Simulation summary

Mg$_{6}$NPAs$_{2}$ (space group Fm$\bar{3}$m)
functional: DFT (PBEsol)
elastic constant C$_{44}$: 25.91 GPa
ν (Hill average): 0.276
polycrystalline longitudinal elastic wave velocity v$_{l}$: 6.190 km/s
aggregate shear-wave velocity V$_{S}$: 3.442 km/s
Debye temperature Θ$_{D}$ from the average sound velocity: 436.0 K

Sr$_{2}$CAs$_{2}$ClBr (space group Cm)
functional: DFT (r2SCAN)
remark: without LO-TO splitting
ω$_{max}$(Γ): 1119 cm^-1

CaIr$_{2}$O$_{6}$ (space group P$\bar{3}$1m)
functional: PBEsol+SOC
remark: doubtful
mean density of states in a window of roughly ±0.2 eV centred on E$_{F}$: 0.516 states/eV per atom
maximum local spin moment: 0.005 μ_B

LiSr$_{2}$LaSe$_{4}$ (space group P2/m)
functional: HISS
calculated band gap E$_{g}$: 2.5 eV

Hf2WAu (space group P4/mmm)
functional: vdW-DF3-opt2
remark: without LO-TO splitting
ω$_{max}$(Γ): 164 cm^-1

CaMgTl$_{2}$I$_{6}$ (space group Pm)
functional: vdW-DF3-opt1
average volume per atom: 38 Å³/atom

Co$_{2}$Fe (space group C2/c), uniaxial strain ∥ [010]: +1.2%
functional: DFT (PBEsol)
mean density of states in a window of roughly ±0.2 eV centred on E$_{F}$: 1.110 states/eV per atom
degree of spin polarisation around E$_{F}$: -47.23 %
maximum local spin moment: 2.528 μ_B
E$_{strained}$ − E$_{unstrained}$: 0.737 meV per atom
stress along the uniaxial loading direction (positive for tension): 1.946 GPa

Ca2SnS3 (space group Immm)
functional: DD-r2SCANH
remark: doubtful: the cell's symmetry or starting geometry may have kept it from a lower structure
calculated band gap E$_{g}$: 2.0 eV

zinc-blende HgSe (space group F-43m), -1% biaxial strain in the (111) plane
functional: DFT (r2SCAN)
remark: without LO-TO splitting
ω$_{max}$(Γ): 120 cm^-1
experiment: unstrained HgSe (F-43m): highest zone-centre phonon 133 cm⁻¹ (90 K, Raman scattering)

NiGaO3 (space group P63/mmc), +1% biaxial strain in the (11-20) plane, other dimensions held
functional: DFT (r2SCAN)
softest optical mode frequency at q = 0 (negative if unstable): 65.99 cm^-1

Mg2PtSn (space group P63/mmc)
functional: hybrid DFT (HSE06)
E$_{f}$: -0.7 eV atom⁻¹

MgLa2GeO6 (space group R-3), at 20 GPa
functional: hybrid DFT (HSE06)
calculated minimum direct band gap: 6.079 eV

ordered W$_{0.75}$Mo$_{0.25}$ (space group Fm$\bar{3}$m)
functional: r2SCAN+SOC
remark: doubtful
mean density of states in a window of roughly ±0.2 eV centred on E$_{F}$: 0.406 states/eV per atom

ScTiCu$_{4}$ZnAl (space group P4/mmm)
functional: hybrid DFT (HSE06)
mean density of states in a window of roughly ±0.2 eV centred on E$_{F}$: 0.266 states/eV per atom

Al$_{4}$NP$_{2}$As (space group R3m), constrained to the Ga$_{4}$NP$_{2}$As lattice
functional: hybrid DFT (HSE06)
calculated minimum direct band gap: 0.503 eV

Ba3Sc2Cu2O5S2 (space group I4/mmm), -0.75% uniaxial strain along [001]
functional: DFT (PBEsol)
static dielectric constant: 24

Ti$_{2}$Sn (space group Cmmm)
functional: SevenNet-0 (machine-learned potential)
average volume per atom: 19 Å³/atom
experiment: Ti2Sn (P63/mmc): volume 17.81 Å³/atom (diffraction)

YRu$_{2}$Zn$_{2}$C (space group P4/mmm)
functional: PBEsol+DMFT
largest long-lived d-shell local moment in the paramagnetic state: 0.069 μ_B
largest instantaneous d-shell magnetic moment: 1.461 μ_B
quasiparticle mass enhancement factor m*/m$_{b}$: 1.086

AlB2-type MgB$_{2}$ (space group P6/mmm)
functional: DFT (LDA)
average volume per atom: 9 Å³/atom
experiment: volume 9.68 Å³/atom (diffraction)

Cu$_{2}$CdI$_{4}$ (space group P$\bar{4}$2m)
functional: PET-OMat-S (machine-learned potential)
average volume per atom: 34 Å³/atom

NbV$_{3}$Pd$_{8}$ (space group C2/m)
functional: DFT (r2SCAN)
mean density of states in a window of roughly ±0.4 eV centred on E$_{F}$: 0.763 states/eV per atom

CaBi$_{2}$O$_{6}$ (space group P$\bar{3}$1m)
functional: DFT (PBEsol)
elastic constant C$_{33}$: 85.70 GPa
elastic constant C$_{44}$: 39.30 GPa
ν (Hill average): 0.298
polycrystalline longitudinal elastic wave velocity v$_{l}$: 4.503 km/s
aggregate shear-wave velocity V$_{S}$: 2.414 km/s
Debye temperature Θ$_{D}$ from the average sound velocity: 327.2 K

Pt2AuCu (space group P4mm)
functional: PET-OMAD-S (machine-learned potential)
remark: without LO-TO splitting
ω$_{max}$(Γ): 215 cm^-1

V$_{3}$S$_{2}$ (space group I4/mmm), P = 3 GPa
functional: r2SCAN+D3(BJ)
softest optical mode frequency at q = 0 (negative if unstable): 97.59 cm^-1